Crystal & Space group & System & Functional & Remark & Result & experimental value \\
\hline
Fe2CdSr3O6 & C2/m & - & PET-OMat-S (machine-learned potential) & - & cell volume per atom 14.9 Å3/atom & - \\
AlIn3Sb3As & Pmmm & +1.6% uniaxial strain along [100], other dimensions held & DFT (PBEsol) & - & average DOS within approximately ±0.2 eV of the Fermi level 0.544 states/eV per atom & - \\
perovskite KCoF3 & Pm-3m & - & DFT-LDA & not the ground state & magnetic moment per atom 0.00 μB per atom & - \\
NbInBa2O6 & P4/mmm & - & DFT (PBE) & - & calculated smallest direct gap 1.459 eV & - \\
SnZrBa2O6 & Fm-3m & - & DFT (r2SCAN) & - & calculated band-gap energy 5.06 eV & BaZr0.5Sn0.5O3 (alloy, Pm-3m): band gap = 4.2 eV (UV-vis diffuse reflectance at room temperature) \\
pyrolusite (MnO2) & - & - & DFT-LDA & not the ground state; doubtful & cell volume per atom 8.7 Å3/atom & volume = 9.21 Å³/atom (diffraction) \\
V2TiN3 & I4/mmm & - & DFT (PBEsol) & doubtful & formation energy -1.45 eV atom⁻¹ & - \\
delta-WN & - & - & WC+SOC & - & average DOS within approximately ±0.2 eV of the Fermi level 0.522 states/eV per atom; average band velocity magnitude at EF 6.697 10⁵ m/s & - \\
AlBCO & - & two-dimensional crystal & DFT (PBEsol) & - & softest optical mode frequency at q = 0 (negative if unstable) 115.9 1/cm & - \\
GaIn2BiSe6 & R3 & +5.4% shear strain between [11-20] and [0001] & DFT (PBEsol) & doubtful & hole effective mass mh* harmonically averaged over directions 0.576 m_0 & - \\
CdKI3 & Pm-3m & at 6 GPa & DFT (PBEsol) & without LO-TO splitting & maximum zone-center phonon frequency (no LO-TO splitting) 194 1/cm & - \\
Ga7As6Sb & I-4m2 & +1.6% biaxial strain in the (001) plane & PET-OMat-S (machine-learned potential) & - & cell volume per atom 25.1 Å3/atom & - \\
ZrHfN2 & P-6m2 & -1.6% uniaxial strain along [1-100] & PET-OMat-S (machine-learned potential) & - & cell volume per atom 11.8 Å3/atom & - \\
CdSnGe2O7 & C2 & - & DFT (PBEsol) & - & formation energy -1.64 eV atom⁻¹ & - \\
Ga7Cr2La3 & Cmmm & - & DFT (PBE) & - & cell volume per atom 22.1 Å3/atom & - \\
Sr2TiMoS6 & I4/m & - & MACE-MPA-0 (machine-learned potential) & - & softest optical mode frequency at q = 0 (negative if unstable) -166.6 1/cm & - \\